crystal & space group & theory & isotropic shear modulus [GPa] & isotropic Young's modulus [GPa] & isotropic Poisson's ratio & elastic constant C11 [GPa] & elastic constant C12 [GPa] & elastic constant C13 [GPa] & experimental value \\
\hline
tetragonal tungsten silicide & - & r2SCAN+D4 & 213 & 493 & 0.158 & 460 & 124 & 102 & shear modulus = 204 GPa, Young's modulus = 438 GPa (tetragonal), Poisson's ratio = 0.15 (single crystal, ultrasonic pulse echo at room temperature), C11 = 442.8 GPa, C12 = 121.7 GPa, C13 = 81 GPa \\
KI & Fm-3m & SCAN & 6.79 & 17.3 & 0.277 & 32.0 & 3.4 & 3.4 & shear modulus = 6.21 GPa, Young's modulus = 14 GPa, Poisson's ratio = 0.29 (NaCl structure, polycrystal, 298 K, Voigt-Reuss-Hill average of single-crystal constants, from single-crystal elastic constants), C11 = 27.1 GPa (cubic, single crystal, 300 K), C12 = 4.3 GPa (cubic, single crystal, 298 K) \\